Calculated properties

Task: estimate the PBE result for the (001) GeSiO₄ surface in P4̄2₁m, tetragonal (11.1 Å film).
Answer: CBM depth below vacuum 5.39 eV

Task: estimate the PBEsol result for the (010) SnSiO₄ surface in Cmmm, orthorhombic (12.9 Å film).
Answer: CBM depth below vacuum 5.82 eV

Task: estimate the PBE result for the (101̄0) Na₃LiI₄ surface in R3̄m, rhombohedral (3.9 Å film).
Answer: CBM depth below vacuum 2.63 eV

Q: What does LAK give for a sheet of PbBi2Te4?
A: The CBM depth below vacuum is 4.09 eV.

Q: What does HSE06@PBE give for the (010) surface of Ga3Al2P4As in Cm (7.8 Å film)?
A: The CBM depth below vacuum is 3.94 eV.

Q: What does PBE+D4 give for the (010) CsCNO surface in Pnma, orthorhombic (9.6 Å film)?
A: The CBM depth below vacuum is 1.02 eV.

Q: What does PBE0@PBE give for a sheet of 3R-MoSe2 in R3m (2 layers) (remark: doubtful)?
A: The CBM depth below vacuum is 3.34 eV.

Task: estimate the PBEsol result for the (112̄0) SnGe₄SeTe₄ surface in R3m, rhombohedral (8.4 Å film).
Answer: CBM depth below vacuum 4.11 eV

Q: What does TPSS give for a neutral missing Se atom (site 2 of 3) in a sheet of Sb₄SSe₅ (20-atom cell)?
A: The CBM depth below vacuum is 4.53 eV.

Q: What does PBE give for the (111) surface of CaF2 in Fm-3m (12.5 Å film)?
A: The CBM depth below vacuum is 1.42 eV.

Task: estimate the PBE result for the (110) pyrite-type zinc diselenide surface (8.8 Å film).
Answer: CBM depth below vacuum 4.23 eV

Q: What does PBE0@PBE give for a sheet of 3R-MoS2 in R3m (3 layers) (remark: doubtful)?
A: The CBM depth below vacuum is 3.54 eV.
Experimentally, MoS2 (P63/mmc) has an electron affinity of 4 eV.

Task: estimate the HSE06@PBE result for the (110) zinc-blende magnesium selenide surface (12.6 Å film).
Answer: CBM depth below vacuum 3.26 eV

Task: estimate the PW91 result for a (001) film of SrTe (about 13 Å thick, with Ca for the outermost Sr).
Answer: CBM depth below vacuum 2.39 eV

Q: What does PBEsol give for the (100) surface of GeSc2Se2Te2 in Imm2 (8.4 Å film)?
A: The CBM depth below vacuum is 4.15 eV.

Task: estimate the PBE result for the (101̄1) corundum-type indium(III) sulfide surface (11.0 Å film).
Answer: CBM depth below vacuum 5.44 eV

Task: estimate the PBE result for the (11-20) surface of In2PSb in R3m (4.4 Å film).
Answer: CBM depth below vacuum 3.38 eV

Q: What does PBE0@PBE give for the (100) YTeF surface in P4/nmm, tetragonal (10.1 Å film)?
A: The CBM depth below vacuum is 2.66 eV.

Task: estimate the LDA result for the (112̄0) GaAlAsSb surface in P3m1, trigonal (8.4 Å film).
Answer: CBM depth below vacuum 4.22 eV

Q: What does PBE0@PBE give for a sheet of CdCl2 in P-4m2 (3 layers)?
A: The CBM depth below vacuum is 3.87 eV.

Task: estimate the HSE06 result for Pb at the In position in a sheet of InGaSe₂ (1 in 9) (remark: doubtful).
Answer: CBM depth below vacuum 4.51 eV

Q: What does PBE+D3(BJ) give for the (110) surface of rock-salt RbH in Fm-3m (8.4 Å film)?
A: The CBM depth below vacuum is 0.93 eV.

Task: estimate the PBEsol result for the (110) rock-salt calcium telluride surface in Fm3̄m, cubic (6.7 Å film).
Answer: CBM depth below vacuum 3.02 eV
When CaTe (Fm-3m) is measured, the electron affinity is 3.53 eV (temperature dependence of conductivity and thermionic emission).

Task: estimate the PBEsol result for the (112̄0) Al₂NP surface in R3m, rhombohedral (3.5 Å film).
Answer: CBM depth below vacuum 3.31 eV